DFT results

compound, symmetry, case, method, remark, result, expt.
Na3AlAs2, Ibam, temperature: 300, Boltzmann equation in the hybrid HSE06, -, "orientation-averaged phonon thermal conductivity at 300 K calculated with the HSE06 hybrid functional 1.06 W m-1 K-1; lowest directional lattice thermal conductivity at 300 K from the Boltzmann transport equation with HSE06 0.93 W m-1 K-1; HSE06 Boltzmann-transport lattice thermal conductivity anisotropy (highest/lowest direction) at 300 K 1.40; HSE06-BTE average phonon linewidth normalized by frequency at 300 K 6.55 %; κ_C/(κ_P + κ_C) at 300 K (phonon BTE, HSE06) 22.08 %", -
(NO)F·3HF, Cc, -, r²SCAN+rVV10, -, heat of formation -1.32 eV per atom, -
CrTaO4, P2/m, -, r²SCAN+U, -, shear elastic modulus 67 GPa; Young modulus 176 GPa, "CrTaO4 (alloy, P42/mnm): shear modulus 107 GPa, Young's modulus 268 GPa"
CsRbCdSnTe4(100) surface, I222, -, r²SCAN+rVV10, -, surface energy per unit area 0.28 J m-2, -
BeGaBSe4, I-4, -, a fit to the RPA's screening (on r²SCAN's bands), -, screening parameter 1.26 Å⁻¹, -
GdFeO3, Pnma, (112) surface, DFT (r2SCAN), -, surface energy per unit area 1.25 J m-2, -
LiTiRu2, Fm-3m, -, DFT (r2SCAN), -, heat of formation -0.18 eV per atom, -
MnCo2, I4/mmm, -, DFT (r2SCAN), -, heat of formation -0.14 eV per atom, -
AgSe(01-15) surface, R-3m, -, DFT (r2SCAN), -, electron work function 5.32 eV, -
LiTl2IrO6, P2_1/c, -, DFT (r2SCAN), -, heat of formation -1.02 eV per atom, -
GaGeSiP, R3m, -, DFT (r2SCAN), -, theoretical density 4.00 g/cm^3; energy relative to competing phases 64 meV atom⁻¹; atomisation energy per atom 3.89 eV per atom, -
Co17P8(111) surface, Fm-3m, -, DFT (r2SCAN), -, surface energy per unit area 1.81 J m-2, -
NaCuSiS3(11-1) surface, Cc, -, DFT (r2SCAN), -, surface energy per unit area 0.38 J m-2, -
HfZrOsPdSb2(01-12) surface, R3m, -, DFT-PBEsol, may be polar, surface energy per unit area 1.73 J m-2, -
ZnNi(BO3)2(2-1-16) surface, R-3, spin-unpolarized, DFT (r2SCAN), -, surface energy per unit area 1.43 J m-2, -
Ga2SnBi2, I4/mmm, -, r²SCAN+rVV10, -, a-axis plasma energy ħω_p 7.92 eV; ω_p (E ∥ b) 7.92 eV; plasma frequency ω_p along c 7.07 eV; ω_p (maximum over directions) 7.92 eV, -